Computed values

## gallium arsenate (I4<sub>1</sub>md, no. 109)
hybrid DFT (HSE06) results
calculated energy band gap: 2.4 eV

## wolframite-type zinc tungstate
r2SCANh results
net magnetic moment μ: 0.0 μB per atom

## CaPbSnTe<sub>3</sub> (Imm2, no. 44)
hybrid DFT (HSE06) results
calculated energy band gap: 1.3 eV

## MgAlB<sub>4</sub> (Cmmm, no. 65)
DFT (r2SCAN) results
ρ<sub>calc</sub>: 2.82 g cm⁻³
E<sub>hull</sub> (compound itself excluded from the hull): 53 meV atom⁻¹
cohesive energy E<sub>c</sub>: 5.13 eV per atom
total density of states (TDOS) at E<sub>F</sub>: 0.08 per eV per atom

## PbCdTe<sub>2</sub> (P-42<sub>1</sub>m, no. 113)
r2SCAN+rVV10 results
net magnetic moment μ: 0.0 μB per atom

## BiCuSe<sub>2</sub> (Pnma, no. 62)
DFT (r2SCAN) results
average volume per atom: 25 A^3/atom

## CaCo<sub>6</sub>O<sub>12</sub> (P-1, no. 2), temperature: 300
Boltzmann equation in r2SCAN+U results
remark: without scattering by spins
κ<sub>l</sub>,avg (300 K, phonon BTE, r2SCAN+U): 28.44 W/(m·K)
smallest principal value of the r2SCAN+U lattice thermal conductivity tensor at 300 K: 3.57 W/(m·K)
lattice thermal conductivity anisotropy κ<sub>max</sub>/κ<sub>min</sub> at 300 K (r2SCAN+U): 12.1

## Sc2Ni2SnTe (P-4m2), temperature: 300
r2SCAN+rVV10 results
lattice thermal conductivity along the most conductive direction at 300 K (BTE, r2SCAN): 11.65 W/(m·K)
isotope-pure κ<sub>ph</sub> at T = 300 K, averaged over directions (BTE, r2SCAN): 12.09 W/(m·K)
τ<sub>4ph</sub>⁻¹/τ<sub>tot</sub>⁻¹ for heat-carrying modes (r2SCAN-BTE, T = 300 K): 4.3 %
MFP below which phonons contribute 50% of κ<sub>lat</sub> at 300 K (r²SCAN, BTE): 44.3 nm
r2SCAN phonon thermal conductivity in the a direction at 300 K from Boltzmann transport theory: 11.45 W/(m·K)
lattice thermal conductivity along the b axis at 300 K (BTE, r2SCAN): 11.45 W/(m·K)

## BiPo2Te2 (R-3m)
rev-vdW-DF2 results
ρ<sub>calc</sub>: 8.36 g cm⁻³
total density of states (TDOS) at E<sub>F</sub>: 0.64 per eV per atom

## 2H-TaS2 (P63/mmc)
r2SCAN+rVV10 results
average volume per atom: 20 A^3/atom
experiment: volume = 19.18 Å³/atom (diffraction)

## La3BiO (Pm-3m)
r2SCAN+rVV10 results
bulk modulus B<sub>0</sub>: 77 GPa

## RbSrBi (Pnma, no. 62)
DFT (r2SCAN) results
net magnetic moment μ: 0.0 μB per atom

## Li<sub>3</sub>Nb<sub>3</sub>MoRu<sub>4</sub>Ge<sub>4</sub> (R3m, no. 160)
hybrid DFT (HSE06) results
net magnetic moment μ: 0.0 μB per atom

## indium sulfide (R-3c, no. 167)
hybrid DFT (HSE06) results
E<sub>f</sub>: -0.6 eV per atom
experiment: In2S3 (SOL-A): formation enthalpy = -85 kcal/mol (298 K)

## Cs<sub>2</sub>TeSe<sub>2</sub> (Cmc2<sub>1</sub>, no. 36), start: r²SCAN
G0W0 from r2SCAN results
smallest direct energy gap from single-shot GW with r²SCAN orbitals and eigenvalues: 2.14 eV
offset of the smallest direct gap above the band gap in G0W0 starting from r2SCAN: 0.02 eV

## cesium hydrosulfide (I4/m, no. 87)
DFT (r2SCAN) results
average volume per atom: 26 A^3/atom

## Cu<sub>2</sub>Be<sub>13</sub>Te<sub>14</sub> (P222<sub>1</sub>, no. 17), (101) surface
r2SCAN+rVV10 results
surface formation energy: 0.6 J/m²

## BaBi<sub>2</sub>O<sub>4</sub> (R-3m, no. 166), (0001) surface
r2SCAN+rVV10 results
surface formation energy: 0.2 J/m²

## LuMgHf2N4 (Imma)
DFT-PBEsol results
shear modulus: 164 GPa
Young's modulus: 393 GPa

## Ba<sub>6</sub>Y<sub>2</sub>Al<sub>4</sub>O<sub>15</sub> (P2/c, no. 13)
DFT (r2SCAN) results
bulk modulus B<sub>0</sub>: 104 GPa
experiment: Ba6Y2Al4O15 (phase not stated): bulk modulus = 89.8 GPa (ceramic)

## Ni<sub>2</sub>Al<sub>3</sub>Si (P-4m2, no. 115), (101) surface, NSP calculation
DFT (r2SCAN) results
surface formation energy: 1.6 J/m²

## BiMnTiO5 (Pbam)
r2SCAN+U results
E<sub>f</sub>: -2.3 eV per atom

## Gd2CuTiO6 (P21/c)
r2SCAN+U results
ρ<sub>calc</sub>: 7.47 g cm⁻³
E<sub>hull</sub> (compound itself excluded from the hull): 32 meV atom⁻¹

## BaPt2S3 (P41212)
DFT (r2SCAN) results
net magnetic moment μ: 0.0 μB per atom

## ZnRu<sub>2</sub>O<sub>4</sub> (Fd-3m, no. 227)
DFT (r2SCAN) results
E<sub>f</sub>: -1.1 eV per atom

## In<sub>3</sub>Se<sub>2</sub>S<sub>2</sub> (C2/m, no. 12)
DFT (r2SCAN) results
E<sub>f</sub>: -0.7 eV per atom

## KBaTiNbO6 (Pm)
DFT (r2SCAN) results
ρ<sub>calc</sub>: 5.26 g cm⁻³
E<sub>hull</sub> (compound itself excluded from the hull): 7 meV atom⁻¹
cohesive energy E<sub>c</sub>: 6.19 eV per atom

## LiCoB4 (Pbam), (121) surface
DFT (r2SCAN) results
E<sub>vac</sub> − E<sub>F</sub>: 4.4 eV

## Cu<sub>3</sub>Ta<sub>7</sub>O<sub>19</sub> (C2, no. 5)
r2SCAN+U results
average volume per atom: 12 A^3/atom

## Ti4Ge3SiO16 (P-42m), (210) surface
DFT (r2SCAN) results
surface formation energy: 1.1 J/m²

## SrNi2F6 (P-31m)
r2SCAN+U results
E<sub>f</sub>: -2.9 eV per atom

## NaNbO<sub>2</sub> (P-6m2, no. 187), temperature: 300
Boltzmann equation in PET-MAD, on a structure that the potential relaxed and DFT didn't results
directionally averaged lattice contribution to the thermal conductivity at 300 K (MLFF + BTE): 29.92 W/(m·K)
maximum directional lattice thermal conductivity κ<sub>lat</sub> at T = 300 K (BTE with MLIP force constants): 39.67 W/(m·K)
lattice thermal conductivity along the least conductive direction at 300 K (BTE, machine-learned potential): 10.42 W/(m·K)
ratio of maximum to minimum directional lattice thermal conductivity at 300 K from the Boltzmann transport equation with a machine learning interatomic potential: 3.81
directionally averaged lattice thermal conductivity κ<sub>L</sub> of the isotopically pure crystal at 300 K from the phonon BTE with an ML potential: 29.93 W/(m·K)
mean relative phonon linewidth at 300 K (BTE, machine-learning potential): 1.05 %